First-principles data

HSE03 run on In3Al3P5N (P3m1, #156) finished: calculated minimum direct band gap = 0.241 eV
HSE run on AgCuIn2Se4 (I-4, #82), [001]–[100] shear strain: +4.5% finished: calculated minimum direct band gap = 0.787 eV, strain energy Es = 4.541 meV/atom, tangential stress = 1.220 GPa; vs experiment: AgCuIn2Se4 (alloy, I-42d): band gap = 1.09 eV (film, 300 K, optical transmission)